Calculations on the (010) surface of CuCdAlS3 [Cm] (5.7 Å film) with BEEF-vdW yield a theoretical E_g (direct) of 1.380 eV.
Calculations on the SrSbS₂I (110) surface [P2₁/m, No. 11] (t_film = 4.2 Å) with HSE06 hybrid DFT yield a theoretical E_g (direct) of 3.103 eV.
With HSE06 hybrid DFT, we obtain for the (010) surface of CsTlCu2Cl4 [I222] (7.9 Å film) a theoretical E_g (direct) of 4.801 eV.
Calculations on a sheet of UB2O6 [C2] (1 layer) with HSE06+D3(BJ) yield a theoretical E_g (direct) of 4.974 eV.
With r²SCAN+D3(BJ), we obtain for zirconium titanium sulfide (Zr₃Ti₂S₁₀) [C2/m, No. 12] a theoretical E_g (direct) of 0.657 eV.
Calculations on the (100) surface plane of copper germanium selenide (Cu₂GeSe₃) [Cmc2₁, No. 36] (t_film = 11.7 Å) with HISS yield a theoretical E_g (direct) of 1.762 eV. Experimentally, bulk Cu2GeSe3 (Imm2) has a band gap of 0.78 eV.
Calculations on the ZnGePAs (010) surface [Cc, No. 9] (t_film = 7.8 Å) with HSE06 hybrid DFT yield a theoretical E_g (direct) of 1.660 eV.
With DFT (PBEsol), we obtain for the B₂PAs (110) surface [I4̄2d, No. 122] (t_film = 11.5 Å) (remark: doubtful: the gap is so narrow that the bands may be crossed or inverted) a theoretical E_g (direct) of 0.814 eV.